Calculated properties

Q: What does r2SCAN+rVV10 give for CuAuGa₂Te₄ (I-42m)?
A: The volume per atom is 28 Å3/atom.

Q: What does r²SCAN give for Mg₂Pt₃Zn₂ (C2/m)?
A: The abs. cross section per particle volume (small sphere in water, 400–700 nm) is 22 μm²/μm³ and the abs. cross section per particle volume (small sphere in water, 700–1350 nm) is 4.1 μm²/μm³.

Q: What does r2SCAN+rVV10 give for C₂₀H₁₂Cl₂N₂Pd (P-1)?
A: The computed Eg (direct) is 2.18 eV.

Q: What does r²SCAN give for Mg₃Rh₂Zn (Cmmm)?
A: The formation energy from the elements is -0.4 eV per atom.

Task: estimate the HSE06 result for Ni₅Sb(PO₄)₆ (R3).
Answer: maximum absolute local magnetic moment on Ni (atomic-sphere integration) 1.86 μB and maximum absolute local magnetic moment on O (atomic-sphere integration) 0.31 μB

Q: What does r²SCAN give for Hf₆Ga₂B (P-62m)?
A: The volume per atom is 19 Å3/atom.

Q: What does r2SCAN+rVV10 give for TaNbTe₄ (P-6m2)?
A: The magnetisation μ0M is 0.12 T and the spin polarization at EF is -20 %.

Task: estimate the r²SCAN result for Ba3RhIn (C2/m).
Answer: zz component of the Rh electric-field-gradient tensor in its principal axis system 4.48 ×10²¹ V/m², Rh quadrupolar asymmetry parameter ηQ 0.29, zz component of the In electric-field-gradient tensor in its principal axis system -7.98 ×10²¹ V/m², In quadrupolar asymmetry parameter ηQ 0.61, magnitude of CQ(In) 149 MHz and highest nuclear quadrupole resonance frequency of indium 24.0 MHz

Task: estimate the HSE06 result for TaVO4 (C2/m).
Answer: maximum absolute local magnetic moment on V (atomic-sphere integration) 1.48 μB

Q: What does r²SCAN give for Mg3Ni20P6 (Fm-3m)?
A: The −ε1/ε2 at 633 nm is 0.35, the solar absorptivity of the opaque material is 42 %, the light transmittance τv of a 10 nm layer is 31 % and the average interband contribution to Im(ε) in the 800–2500 nm range is 46.

Q: What does r²SCAN give for Cu₂AsPO₇ (Cm)?
A: The elastic stiffness constant C11 is 97.7 GPa, the elastic stiffness constant C12 is 46.0 GPa, the elastic stiffness constant C13 is 73.7 GPa, the elastic stiffness constant C22 is 252 GPa, the elastic stiffness constant C23 is 128 GPa and the elastic stiffness constant C33 is 215 GPa.

Task: estimate the r²SCAN result for La₃Ru₂Cu₄ (C2/m).
Answer: volume per atom 21 Å3/atom

Task: estimate the r²SCAN result for MnP-type FeP.
Answer: G 146 GPa, Young's modulus (Y) 340 GPa, Poisson's ratio 0.17, ρ_calc 6.36 g/cm3, bulk modulus 167 GPa and universal anisotropy index A^U 0.16
Experimentally, it has a density of 6.07 g/cm³ (orthorhombic) and a bulk modulus of 205 GPa (MnP-type orthorhombic, high-pressure diffraction).

Q: What does r2SCAN+rVV10 give for C₁₆H₁₈OS (P-1)?
A: The formation energy from the elements is -0.1 eV per atom.

Q: What does HSE06 give for Zr₂Te₃ (C2/m)?
A: The computed VBM–CBM gap is 0.0 eV.

Task: estimate the r2SCAN+rVV10 result for TaMoS₄ (Cmm2).
Answer: hull distance 14 meV atom⁻¹, E_coh per atom 5.53 eV per atom, ρ_calc 5.90 g/cm3 and formation energy E_f calculated with spin–orbit coupling (SOC) -1.084 eV per atom

Q: What does r²SCAN give for Sr₂Ni₅Si₄ (C2/m)?
A: The G is 40.5 GPa, the Young's modulus (Y) is 103 GPa, the Poisson's ratio is 0.27, the ρ_calc is 5.22 g/cm3, the bulk modulus is 73.2 GPa and the universal anisotropy index A^U is 1.7.

Q: What does r2SCAN+rVV10 give for Pd₃PtIn₂Te₆ (P-3m1)?
A: The intraband plasma frequency is 3.31 eV, the r.m.s. Fermi speed is 5.52 ×10⁵ m/s, the bulk resistivity × electron mean free path is 27.2 ×10⁻¹⁶ Ω m², the lowest plasma frequency ωp is 3.00 eV, the Drude plasma energy (maximum over directions) is 3.46 eV and the ρλ product along the best axis is 25.8 ×10⁻¹⁶ Ω m².

Q: What does r2SCAN+rVV10 give for LaAg3Se3 (R-3)?
A: The incompressibility is 48 GPa.

Task: estimate the r²SCAN result for Ag₂Ga₃Al₃ (C2/m).
Answer: mean Bader basin volume V_Bader of Ag 20.7 Å^3, mean Bader basin volume V_Bader of Ga 18.4 Å^3 and mean Bader basin volume V_Bader of Al 14.1 Å^3

Task: estimate the r2SCAN+rVV10 result for KNaGe₂Cl₆ (C2/c).
Answer: electron effective mass 1.60 m0

Task: estimate the r²SCAN result for AmMgH₄ (Cmc2₁).
Answer: electronic density of states N(EF) with SO coupling 0.15 per eV per atom

Q: What does r2SCAN+U give for Mn2ZrNbO8 (Cmmm)?
A: The incompressibility is 197 GPa.

Task: estimate the r2SCAN+rVV10 result for KTlPaI₆ (P-31c).
Answer: zz component of the K electric-field-gradient tensor in its principal axis system 0.46 ×10²¹ V/m², K quadrupolar asymmetry parameter ηQ 0.00, magnitude of CQ(K) 0.674 MHz, highest nuclear quadrupole resonance frequency of potassium 0.337 MHz, zz component of the Tl electric-field-gradient tensor in its principal axis system 3.42 ×10²¹ V/m² and Tl quadrupolar asymmetry parameter ηQ 0.00

Q: What does r2SCAN+U give for A-site-ordered perovskite YCu₃Co₄O₁₂?
A: The incompressibility is 249 GPa.

Q: What does HSE06 give for RbRaUO₄ (I4mm)?
A: The computed Eg (direct) is 3.70 eV.

Q: What does r2SCAN+U give for Cs₃Mg₂PuBr₉ (P-3m1)?
A: The formation energy from the elements is -1.9 eV per atom.

Q: What does r²SCAN give for RhPtGe (F-43m)?
A: The formation energy from the elements is -0.5 eV per atom.

Q: What does r2SCAN shifted to the HSE06 gap give for Cu₂HfS₃ (P2₁/m)?
A: The computed onset–gap separation (E_onset − E_gap) is 0.24 eV, the photon energy hν at the 10 per micron onset of direct absorption is 2.61 eV, the direct absorption coefficient at 589 nm is 4.7 per μm and the η_max of an ideal 0.5 μm thick solar cell (direct transitions only) is 25.2 %.

Q: What does r²SCAN give for Sr₂CaSn₈ (C2/m)?
A: The reflectance at 450 nm is 60 %, the reflectance at 550 nm is 58 %, the reflectance at 633 nm is 58 % and the reflectance at 650 nm is 58 %.

Task: estimate the r2SCAN shifted to the HSE06 gap result for Ba2CdSi2O7 (P-421m).
Answer: refractive index n (λ → ∞) 1.69, electronic part of the relative permittivity (εel) 2.86, 589 nm refractive index 1.71, long-wavelength birefringence 0.004, birefringence at 589 nm 0.006 and constringence 54

Q: What does r²SCAN give for Ba₄Au₃Bi (I4/mmm)?
A: The unscreened Drude ħω_p is 2.79 eV, the lowest bare plasma energy over all polarisations is 2.61 eV, the lowest-energy plasmon is 9.12 eV, the −ε1/ε2 at 633 nm is 0.08, the solar absorptivity of the opaque material is 55 % and the light transmittance τv of a 10 nm layer is 36 %.